Task: estimate the r2SCAN+D3(BJ) result for germanium disulfide (space group P3<sub>1</sub>21, no. 152).
Answer: volume 23 Å³/atom
As measured, GeS2 (I-42d) has a volume of 22.88 Å³/atom (diffraction).

Q: What does DFT-r2SCAN give for RuAgCu<sub>2</sub> (space group P2/m, no. 10) (+2.4% biaxial strain parallel to (001))?
A: The longest distance from Cu to its first shell of neighbours is 2.764 Å and the strain normal to the (001) plane is -1.755 %.

Task: estimate the DFT (LDA) result for Ca2Pb4Se3S3 (space group P2/m) (remark: without LO-TO splitting).
Answer: top optical phonon 244 cm-1

Task: estimate the vdW-DF3-opt2 result for La<sub>2</sub>GeCl<sub>2</sub> (space group R-3m, no. 166).
Answer: computed band gap 0.3 eV

Task: estimate the DFT-PBEsol result for GdNiGe (space group P6<sub>3</sub>/mmc, no. 194).
Answer: density 8.846 g/cm³, mean distance to the nearest neighbour 2.605 Å, lattice constant a 4.166 Å, lattice constant c 7.208 Å and mean distance from the Ni site to its 3 nearest neighbours 2.405 Å

Q: What does DFT-PBEsol give for UCoAl (space group P-62m) (+1.5% biaxial strain in the (0001) plane)?
A: The spin polarisation near the Fermi level is 52.52 % and the mean in-plane stress, positive in tension is 2.360 GPa.

Q: What does HSE06+D3 give for Ga7AlTeSe7 (space group P3m1) (at 4 GPa)?
A: The volume is 23 Å³/atom.

Task: estimate the PBEsol+DMFT result for InCo<sub>2</sub>AsP (space group Fmm2, no. 42).
Answer: largest lasting moment of a d shell in the paramagnet 0.164 μB, largest instantaneous moment of a d shell 1.386 μB and mass enhancement of the quasiparticles 1.289

Task: estimate the DFT-HSE06 result for Fe3Co3Ni (space group I4mm) (-2.4% biaxial strain in the (110) plane).
Answer: density of states within about 0.2 eV of the Fermi level 0.442 states/eV per atom, spin polarisation near the Fermi level -60.32 % and largest spin moment on one atom 3.195 μB

Task: estimate the DFT-PBEsol result for MgAgZn<sub>2</sub>Te<sub>4</sub> (space group Ama2, no. 40).
Answer: elastic Debye temperature 158.1 K

Q: What does DFT-r2SCAN give for InGaPSb (space group R3m, no. 160) (ε = +3% along [11-20], all other strain components zero)?
A: The mean distance to the nearest neighbour is 2.567 Å, the shortest distance from Sb to its first shell of neighbours is 2.669 Å and the longest distance from Sb to its first shell of neighbours is 2.808 Å.

Task: estimate the DFT-r2SCAN result for tetragonal strontium stannate (space group I4/mcm, no. 140) (under uniaxial strain of -3.6% in the [110] direction).
Answer: onset of strong absorption (10 per μm) 4.278 eV, reflectance at 589 nm 11.25 %, refractive index at 589 nm 2.009, extinction coefficient at 589 nm 0.000, refractive index at 193 nm 2.301 and extinction coefficient at 193 nm 0.324

Q: What does SevenNet-0+D3(BJ) (machine-learned potential) give for C<sub>6</sub>H<sub>12</sub>Cl<sub>2</sub>HgN<sub>4</sub>O<sub>3</sub> (space group P-1, no. 2)?
A: The energy of formation is -0.5 eV/atom.

Q: What does DFT-PBEsol give for MgZn<sub>3</sub>Se<sub>3</sub>Te (space group P3m1, no. 156)?
A: The lattice constant a is 4.113 Å, the lattice constant c is 13.50 Å, the density is 4.913 g/cm³ and the mean distance to the nearest neighbour is 2.484 Å.

Q: What does WC give for AgBC4N4 (space group P-43m) (at 3 GPa) (remark: doubtful)?
A: The hole mass (harmonic mean over directions) is 3.333 m_e.

Task: estimate the GFN1-xTB (tight binding) result for AlB6As7 (space group R3).
Answer: volume 14 Å³/atom

Q: What does revTPSS give for Co<sub>7</sub>Au (space group Fm-3m, no. 225) (cell parameters taken from Co<sub>7</sub>Cu)?
A: The density of states within about 0.2 eV of the Fermi level is 1.121 states/eV per atom, the spin polarisation near the Fermi level is -77.92 % and the largest spin moment on one atom is 1.656 μB.

Task: estimate the PBEsol+DMFT result for MnPt<sub>7</sub> (space group I4/mmm, no. 139).
Answer: largest lasting moment of a d shell in the paramagnet 4.116 μB and largest instantaneous moment of a d shell 4.200 μB

Task: estimate the DFT (LDA) result for Co<sub>2</sub>NiGe (space group P4/mmm, no. 123) (remark: doubtful: it relaxed to a cell whose proportions differ from the given one's by over 8%).
Answer: net moment 0.0 μB/atom

Q: What does rev-vdW-DF2 give for WMoSSe<sub>3</sub> (space group P2<sub>1</sub>/m, no. 11) (under 0.5 GPa)?
A: The hole mass (harmonic mean over directions) is 0.915 m_e.

Task: estimate the BLYP result for NiAgCu<sub>2</sub>In<sub>2</sub> (space group P3m1, no. 156).
Answer: density of states within about 0.2 eV of the Fermi level 0.322 states/eV per atom

Q: What does DFT (LDA) give for C<sub>12</sub>H<sub>12</sub>I<sub>4</sub>CuN<sub>2</sub> (space group P-1, no. 2) (remark: doubtful: a missing or small moment may come from starting with too little spin, or none)?
A: The density of states within about 0.4 eV of the Fermi level is 0.109 states/eV per atom.

Q: What does SCAN give for VRh (space group P4/mmm, no. 123)?
A: The density of states within about 0.2 eV of the Fermi level is 1.021 states/eV per atom and the mean Fermi velocity is 4.542 10⁵ m/s.

Q: What does DFT-HSE06 give for PbZn4S3Se2 (space group Imm2)?
A: The density is 5.047 g/cm³, the mean distance to the nearest neighbour is 2.437 Å, the lattice constant a is 3.979 Å, the lattice constant b is 4.024 Å, the lattice constant c is 29.71 Å and the mean distance from the Zn site to its 4 nearest neighbours is 2.410 Å.